DFT results

1. GdPt3Ge [P4mm]: HSE06 v_t (polycrystal) 2.007 km s⁻¹, θ_D from elastic constants 251.7 K
2. ordered Cd0.25Hg0.25Zn0.5Te [Aem2], 62% unlike-species pairs, Cm ordering: MACE-MPA-0+D3(BJ) (machine-learned potential) bulk modulus B 47 GPa
3. ZnCrF6 [R-3]: LDA+U largest on-site spin moment 1.738 Bohr magnetons
4. Ba4NiP [P2/m], on the lattice of Ba4PtP: PBEsol+DMFT largest screened d-shell local moment in the paramagnetic phase 0.017 Bohr magnetons, largest instantaneous d-electron local moment 0.771 Bohr magnetons, mass enhancement factor 1.006
5. Bi2Te3-type indium sesquitelluride [R-3m], uniaxial strain ε = +0.75% along [11-20]: r²SCAN+D3(BJ) volume 30.9 Å³ per atom [expt.: unstrained In2Te3 (F-43m): volume = 35.18 Å³/atom (diffraction)]
6. HfTaVN3 [P3m1], on the lattice of HfTaNbN3: r2SCAN average nearest-neighbor distance 2.204 Å, mean distance between the vanadium site and the 6 closest atoms 2.188 Å
7. Ru6PtPd [Fm-3m], on the lattice of Fe6PtPd: WC near-Fermi-level density of states (DOS, window half-width ≈ 0.2 eV) 0.904 states/eV per atom
8. MnReB8 [P2/m]: WC near-Fermi-level density of states (DOS, window half-width ≈ 0.2 eV) 0.232 states/eV per atom, spin polarization near E_F -12.80 %, largest on-site spin moment 0.567 Bohr magnetons
9. ordered Hf0.5Zr0.25Ti0.25Si [Pm]: MS2 calculated electronic band gap 0.00 eV
10. MgMn3Hg2Te6 [C2]: r2SCAN volume 33.4 Å³ per atom
11. RbCaSbCl6 [P312]: PET-MAD-S 1.6 (machine-learned potential) heat of formation -1.89 eV/atom
12. TiSi3VC5 [P3m1]: RPA@r²SCAN heat of formation -0.12 eV/atom
13. K2BaIrO4 [I-4m2]: SCAN (remark: doubtful: it includes the strain energy of another functional's geometry) heat of formation -1.78 eV/atom
14. Cs2HgSnS4 [C2]: HSE06 volume 33.3 Å³ per atom
15. Cu3Au-type VPt3, pressurized to 6 GPa: LDA total magnetic moment per atom 0.32 μB/atom [expt.: VPt3 (Cu3Au type, Pm-3m) at ambient pressure: saturation moment per atom = 0.0253 μB (atomically ordered)]
16. LuVPO [Pmma]: BEEF-vdW total magnetic moment per atom 0.00 μB/atom
17. Cr5B3 [I4/mcm], pressurized to 12 GPa: optB88-vdW near-Fermi-level density of states (DOS, window half-width ≈ 0.4 eV) 0.762 states/eV per atom
18. Zn2Al3GaTe8 [C2]: PET-OMAD-S (machine-learned potential) minimum optical phonon frequency ω_min at the Γ point (imaginary modes negative) 35.26 cm⁻¹
19. Pd5Ag2Te [I4mm], uniaxial strain ε = -2.4% along [001]: HISS volume 16.6 Å³ per atom
20. ordered CdS0.25Se0.25Te0.5 [Amm2]: PET-OMat-S (machine-learned potential) energy per atom referenced to the Pmm2 atomic arrangement 1.438 meV/atom
21. W3Ni [Pm-3n], on the lattice of Cr3Ni: PBEsol average nearest-neighbor distance 2.287 Å, mean distance between the tungsten site and the 14 closest atoms 2.581 Å
22. La2AgAuIn4 [Amm2]: PBEsol volume 24.0 Å³ per atom
23. AgZnGaSe3 [Cm]: PBEsol near-Fermi-level density of states (DOS, window half-width ≈ 0.2 eV) 0.036 states/eV per atom
24. zinc-blende GaN [F-43m], +1.6% uniaxial strain along [110]: PET-OMat-S+D3(BJ) (machine-learned potential) volume 11.6 Å³ per atom [expt.: unstrained GaN (P63mc): volume = 11.52 Å³/atom (diffraction)]